Calculations on O$_8$VWZr$_2$ in #65 with DFT-PBEsol yield a calculated band gap of 0.0 eV. With DFT-PBE, we obtain for Ga2Al2As3Bi in Pm (+1% uniaxial strain along [100], other dimensions held) a calculated band gap of 0.0 eV. Calculations on PtS$_3$SeSn in #156 with DFT-PBEsol yield a calculated band gap of 0.5 eV. With WC, we obtain for Al$_5$InN$_6$ in #10 a calculated band gap of 3.3 eV. With PBE0@PBE, we obtain for K2CdSe2O6 in R-3m a calculated band gap of 6.1 eV. Measurements on it find a band gap of 4.77 eV (powder, UV-vis diffuse reflectance). Calculations on rhombohedral indium(II) selenide (at a pressure of 4.5 GPa) with HSE06@PBE yield a calculated band gap of 1.2 eV. Measurements on InSe (γ, R3m) at ambient pressure find a band gap of 1.29 eV. Calculations on IrSi in Pm-3m with DFT-r2SCAN yield a calculated band gap of 0.0 eV. Calculations on Cd$_4$HgMg$_3$Se$_8$ in #6 with DFT (LDA) yield a calculated band gap of 0.7 eV. Calculations on wurtzite beryllium monoxide ([0001] axis strained uniaxially by -1.5%) with HSE06@PBE yield a calculated band gap of 9.5 eV. Experiment gives unstrained BeO (P63mc) a band gap of 10.6 eV. Calculations on In$_2$N$_5$Sc$_2$Y in #160 with DFT-PBEsol yield a calculated band gap of 1.2 eV. With DFT-PBE, we obtain for Co$_2$Cu$_3$Ir$_2$Ni in #1 (+0.8% (001) biaxial strain) a calculated band gap of 0.0 eV. With PBE0@PBE, we obtain for potassium metatantalate in #160 a calculated band gap of 4.7 eV. Experimentally, KTaO3 (Pm-3m) has a band gap of 3.4 eV. With DFT-PBEsol, we obtain for Au3InBi in P2/m (-2% biaxial strain in the (001) plane) a calculated band gap of 0.0 eV. Calculations on PbSnSSe in Amm2 (-3% uniaxial strain along [100]) with r2SCAN+rVV10 yield a calculated band gap of 0.7 eV. Calculations on SrAu5 in P6/mmm with WC yield a calculated band gap of 0.0 eV. With GFN1-xTB (tight binding), we obtain for AsB$_2$N in #115 ([001] axis strained uniaxially by -1.5%) a calculated band gap of 2.0 eV. With DFT (LDA), we obtain for Ga$_3$Li in #221 (-2.4% (111) biaxial strain) a calculated band gap of 0.0 eV. With HSE06@PBE, we obtain for silver sesquioxide in #43 ([001] axis strained uniaxially by +2.4%) a calculated band gap of 1.7 eV. With DFT-r2SCAN, we obtain for chromium orthoniobate in #119 (+1% (110) biaxial strain) (remark: doubtful) a calculated band gap of 0.5 eV. Measurements on unstrained CrNbO4 (alloy, P42/mnm) find a band gap of 2.39 eV (UV-vis diffuse reflectance). With DFT-r2SCAN, we obtain for LaOs$_3$Pb$_2$ in #191 (at a pressure of 3 GPa) a calculated band gap of 0.0 eV. Calculations on BiCuS$_3$Sr in #63 with DFT (LDA) yield a calculated band gap of 1.5 eV. Calculations on wurtzite zinc monoselenide in #186 with HSE06@PBE yield a calculated band gap of 2.4 eV. When it is measured, the band gap is 2.8 eV (wurtzite). Calculations on Cd2SSe in P-6m2 with DFT-HSE06 yield a calculated band gap of 1.2 eV. With PBE0@PBE, we obtain for bismuth aluminum oxide (Bi₃AlO₆) in R3 (+3% biaxial strain in the (0001) plane) a calculated band gap of 4.0 eV. Calculations on GePd$_2$Si in #4 (-1.6% (001) biaxial strain) with DFT-PBEsol yield a calculated band gap of 0.0 eV. With AM05, we obtain for CuLuS$_3$Sr in #63 a calculated band gap of 1.2 eV. With LAK, we obtain for GaAlAsP in Cm (+1.5% uniaxial strain along [100]) a calculated band gap of 2.1 eV. With DFT-HSE06, we obtain for AsCdIZn in #160 a calculated band gap of 0.5 eV. Calculations on molybdenum mononitride in #194 (fixed NbN cell) with DFT-PBE yield a calculated band gap of 0.0 eV. In the lab, unstrained MoN (P63mc) shows a band gap of 0 eV (a metal, no gap). With DFT-HSE06, we obtain for TiO2 in P42/nmc (at 8 GPa) a calculated band gap of 4.0 eV. In the lab, TiO2 (TiO2(B)) shows a band gap of 3.0 eV (n-type). With DFT-PBE, we obtain for InO$_3$Sc in #194 (fixed InGaO$_3$ cell) a calculated band gap of 2.8 eV. Calculations on rhombohedral KNbO3 in R3m with HSE06@PBE yield a calculated band gap of 4.0 eV.